Calculated properties

MACE-MPA-0 (machine-learned potential) predicts that ScHf3C2Se2 in P3m1 has a second-order elastic constant C44 of 99.92 GPa, a Poisson's ratio (Hill) of 0.240, a longitudinal sound velocity v_l (polycrystalline) of 5.414 km s⁻¹, a transverse wave speed c_T in a polycrystalline solid of 3.166 km s⁻¹ and a Debye temperature from elastic constants of 414.5 K. r2SCAN meta-GGA gives a sheet of TaSSe a lowest ω_opt(Γ) (< 0 if imaginary) of 161.5 cm^-1. HSE06 hybrid DFT gives NaLiSn2Cl6 in R3 (remark: doubtful: it includes the strain energy of another functional's geometry) a formation enthalpy of -1.36 eV/atom. r²SCAN+D3(BJ) gives TiSOCl6 in P-1 (-2% (001) biaxial strain) a calculated band-gap energy of 2.65 eV. HSE06 hybrid DFT predicts that Zn2LaBiO6 in R-3 (+3.6% [11-20]/[1-100] shear strain) has a calculated lowest direct bandgap of 3.412 eV, an energy relative to the unstrained structure of 3.479 meV per atom and a τ_shear of 2.183 GPa. r2SCAN meta-GGA predicts that CuSn2Sb3 in Cm has a mean density of states in a window of roughly ±0.4 eV centred on E_F of 0.197 states/eV per atom. r2SCAN meta-GGA gives Y3ScO6 in R-3 (uniaxial [0001] strain of +4.5%, laterally clamped) a calculated band-gap energy of 4.85 eV. r2SCAN meta-GGA gives Co8P8Te5Se3 in P1 (-3% (001) biaxial strain) a hole effective mass (harmonic mean over directions) of 0.451 m_e, an energy relative to the unstrained structure of 32.66 meV per atom and a direction-averaged in-plane stress σ_ip (positive for tension) of -11.53 GPa. Experimentally, HfN (Fm-3m) has a bulk modulus of 306 GPa (rock salt, from single-crystal elastic constants). rev-vdW-DF2 predicts that rock-salt HfN in Fm-3m has a bulk modulus of 280 GPa. TM predicts that Hg3CdS2Se2 in Cmm2 (with the lattice vectors of Hg3ZnS2Se2) has a reflectance R at λ = 589 nm of 28.78 %, a n(589 nm) of 3.153, a k at 589 nm of 0.679, a n(193 nm) of 2.197 and a k at 193 nm of 1.596. SOGGA predicts that NaBrF2 in R-3m (remark: without LO-TO splitting) has a maximum zone-center phonon frequency (no LO-TO splitting) of 470 cm^-1. PET-OMat-S (machine-learned potential) gives Fe2Si8As3P5 in P1 (P1 order with 53% unlike pairs) a formation enthalpy of -0.21 eV/atom. PET-OMat-S (machine-learned potential) predicts that MgNi2Sb in Fm-3m has a longitudinal sound velocity v_l (polycrystalline) of 4.628 km s⁻¹, a transverse wave speed c_T in a polycrystalline solid of 2.194 km s⁻¹ and a Debye temperature from elastic constants of 300.0 K. rMS-RPBEl predicts that Ba4AsS3 in Pm-3m has a formation enthalpy of -1.77 eV/atom. HSE06 hybrid DFT gives Ag4CuAl3 in P2/m a formation enthalpy of -0.04 eV/atom. AM05 gives WAu3 in Pmmn (+1.5% uniaxial strain parallel to [010]) a volume per atom of 16.4 Å^3/atom. mBEEF gives MoB in I41/amd (-3% uniaxial strain parallel to [001]) a mean density of states in a window of roughly ±0.2 eV centred on E_F of 0.307 states/eV per atom, an energy relative to the unstrained structure of 15.19 meV per atom and a σ (uniaxial, tension positive) of -16.14 GPa. BEEF-vdW gives TiMo2SiN2 in P4mm (with the lattice vectors of CrMo2SiN2) a mean density of states in a window of roughly ±0.2 eV centred on E_F of 0.884 states/eV per atom. r2SCAN meta-GGA predicts that LuPt2Ni in P4/mmm has a second-order elastic constant C12 of 131.2 GPa, a second-order elastic constant C13 of 147.6 GPa, a second-order elastic constant C33 of 276.6 GPa, a second-order elastic constant C44 of 98.80 GPa, a maximum site-projected spin moment of 0.512 Bohr magnetons and a Poisson's ratio (Hill) of 0.301. PBEsol+SOC predicts that USn in P4/mmm has a calculated band-gap energy of 0.00 eV. N12 predicts that Cu4Ag2Al9 in C2/m (-0.75% uniaxial strain parallel to [010]) has a mean density of states in a window of roughly ±0.4 eV centred on E_F of 0.332 states/eV per atom, an energy relative to the unstrained structure of 0.467 meV per atom and a σ (uniaxial, tension positive) of -1.126 GPa. Experiment gives unstrained BaO (rocksalt, Fm-3m) a band gap of 4.0 eV. r2SCAN meta-GGA gives rock-salt BaO in Fm-3m (+3% [001]/[110] shear strain) a calculated band-gap energy of 2.37 eV. r2SCAN meta-GGA predicts that Cu6Ge in R-3m has a density of 8.957 g/cm^3, an average nearest-neighbor distance ⟨d_NN⟩ of 2.471 Å, a unit cell dimension a of 4.079 Å, a c of 17.52 Å and a mean bond length between the Ge site and its 8 nearest neighbours of 2.503 Å. PET-OMAD-S (machine-learned potential) predicts that IrCu2Al4 in Cmmm (remark: without LO-TO splitting) has a maximum zone-center phonon frequency (no LO-TO splitting) of 390 cm^-1. MACE-MPA-0 (machine-learned potential) gives In4AlAs5 in Cm (-1.5% (100) biaxial strain) an energy relative to the unstrained structure of 3.763 meV per atom and a direction-averaged in-plane stress σ_ip (positive for tension) of -1.431 GPa. HSE06 hybrid DFT predicts that Zn2OCl2 in Fddd (+0.5% uniaxial strain parallel to [001]) has a volume per atom of 17.4 Å^3/atom. GGA-PBEsol gives TlFeCl6 in R-3 (moments aligned in the same direction) a maximum site-projected spin moment of 3.751 Bohr magnetons. r2SCAN meta-GGA predicts that SrCu2O3 in Cmmm (+3% uniaxial strain along [001]) has a volume per atom of 13.6 Å^3/atom. GGA-PBEsol gives Ba4Zn6TlInSn8 in I-42m a volume per atom of 26.2 Å^3/atom. MACE-MPA-0 (machine-learned potential) predicts that Ni4In3Sn3Sb2 in R3m has a modulus of rigidity (Hill average) of 29.06 GPa, an isotropic Young's modulus in the Voigt–Reuss–Hill (VRH) scheme of 77.01 GPa, a second-order elastic constant C11 of 108.6 GPa, a second-order elastic constant C12 of 51.50 GPa, a second-order elastic constant C13 of 58.71 GPa and a second-order elastic constant C33 of 105.9 GPa. Experiment gives C9H3Cl2NO2S (C2/c) a volume of 13.11 Å³/atom (120 K, diffraction). HSE06+D3 gives C9H3Cl2NO2S in C2/c a volume per atom of 13.5 Å^3/atom. When SrO (Fm-3m) is measured, the volume is 14.99 Å³/atom (diffraction). r2SCAN meta-GGA predicts that NaCl-type SrO has a volume per atom of 17.3 Å^3/atom.